Al3As2Sb (P3m1, No. 156) | r²SCAN (remark: without LO-TO splitting) | top zone-centre optical mode: 374 cm⁻¹
Sc3InN4 (C2/m) | PBE (remark: without LO-TO splitting) | top zone-centre optical mode: 596 cm⁻¹
α-Li2O, +3.6% biaxial strain in the (110) plane, other dimensions held | rigid-ion Morse (force field) (remark: without LO-TO splitting) | top zone-centre optical mode: 479 cm⁻¹ [measured: unstrained Li2O (antifluorite, Fm-3m): highest zone-centre phonon = 520 cm⁻¹ (powder, Raman spectroscopy)]
Nb6WC2As5 (P3m1) | PET-OMAD-S (machine-learned potential) (remark: without LO-TO splitting) | top zone-centre optical mode: 544 cm⁻¹
ZrMoN2 (P-6m2, No. 187) | vdW-DF-cx (remark: without LO-TO splitting) | top zone-centre optical mode: 622 cm⁻¹
B20 RuSi, +1.5% biaxial strain in the (001) plane | PBE (remark: without LO-TO splitting) | top zone-centre optical mode: 432 cm⁻¹
TiSnSe4 (P3m1, No. 156), +2.25% uniaxial strain along [0001], other dimensions held | LDA (remark: without LO-TO splitting) | top zone-centre optical mode: 273 cm⁻¹
Au3Li (Pm-3m) | PBEsol (remark: without LO-TO splitting) | top zone-centre optical mode: 304 cm⁻¹